Crystal & Space group & System & Method & Remark & Electron affinity [eV] & measured \\
\hline
(010) Al2O3 surface & P21/c & 18.0 Å thick film & WC & - & 4.2 & Al2O3 (phase not stated): electron affinity 1.35 eV \\
(11-20) ordered Cd0.6Hg0.4Se surface & R3m & 8.6 Å thick film & GGA-PBEsol & - & 4.6 & - \\
WSTe & Pmma & isolated sheet, 2-layer slab & DFT-LDA & - & 3.8 & - \\
(11-20) ordered In0.8Ga0.2As surface & R3m & 8.5 Å thick film & PBEsol+D3(BJ) & - & 4.1 & - \\
SrPdTe & P-6m2 & (11-20) surface, 9.2 Å film & MVS & - & 2.8 & - \\
(010) Cd3S2Se surface & Fdd2 & 6.3 Å thick film & HSE & - & 3.8 & - \\
(010) CsRbTlSb surface & Imm2 & 6.2 Å thick film & r²SCAN & - & 0.9 & - \\
(110) Sr2Si surface & Pnma & 8.6 Å thick film & HSE & doubtful & 2.2 & - \\
MgI2 & R-3m & isolated sheet, 3-layer slab & r2SCAN+rVV10 & - & 2.6 & - \\
As2Se3 & P-3m1 & sheet, 3 layers & MS1 & - & 4.5 & - \\
(001) Sc2InN3 surface & Cmcm & 9.1 Å thick film & GGA-PBEsol & - & 2.7 & - \\
(010) MgBeCd2Te4 surface & Cm & 6.6 Å thick film & r²SCAN & - & 3.5 & - \\
SiSn & P63mc & (11-20) surface, 6.3 Å film, hydrogen-capped & GGA-PBEsol & - & 3.1 & - \\
B4CO4 & - & (110)-cut slab, ~12 Å thick, indexed on the ordered crystal's axes, outermost O replaced by S & GGA-PBEsol & - & 4.2 & - \\
(010) ZnSnPSb surface & Cc & 4.2 Å thick film & HISS & - & 4.2 & - \\
CsLiCd3O4 & Cm & (010) surface, 7.5 Å film & HSE & - & 2.9 & - \\
(101) TlAlPo2 surface & I4/mcm & 5.4 Å thick film & mTASK & - & 2.4 & - \\
SnS & Cmc21 & isolated sheet, 2-layer slab & rVV10 & - & 3.4 & SnS (Pnma): electron affinity 3.65 eV (single crystal, 300 K, XPS and IPES) \\
In8Te2Se3S3 & Cm & isolated sheet, 2-layer slab & HISS & doubtful & 4.1 & - \\
orthorhombic GeS & Pnma & sheet, 1 layer & rev-vdW-DF2 & doubtful: it relaxed to a cell whose proportions differ from the given one's by over 8% & 3.5 & GeS (Pnma): electron affinity 4.11 eV (photoemission ionisation energy minus band gap) \\
Cu2CrSe4 & I-42m & isolated sheet, 3-layer slab & HISS & - & 4.5 & - \\
(0001) NiGeO3 surface & R-3 & 4.5 Å thick film & HISS & - & 1.8 & - \\
(100) IrBiS surface & Pca21 & 12.3 Å thick film & r²SCAN & - & 4.5 & - \\
ordered AuBr0.5I0.5 & - & isolated sheet & GGA-PBEsol & doubtful & 3.0 & - \\
(11-20) RbNaTeBr6 surface & P312 & 11.0 Å thick film & rMS-RPBEl & - & 5.0 & - \\
Al5As3Sb2 & R3m & (11-20) surface, 6.2 Å film & HISS+SOC & - & 4.8 & - \\
(110) InTaO3 surface & C2/m & 12.5 Å thick film & DFT-LDA & - & 4.1 & - \\
HfTiS2Se2 & Pm & isolated sheet, 3-layer slab & r²SCAN & - & 5.6 & - \\
AlBN2 & P-4m2 & (100) surface, 7.0 Å film & HSE12s & - & 2.9 & - \\
(001) monoclinic ZnAs2 surface & - & 11.7 Å thick film & HSE12 & - & 4.6 & - \\
(010) Ca5As4P4 surface & C2/m & 6.0 Å thick film & GGA-PBEsol & - & 2.3 & - \\
ZrPt4S5Se5 & Cm & sheet, 1 layer & r2SCAN+D3(BJ) & doubtful & 4.8 & - \\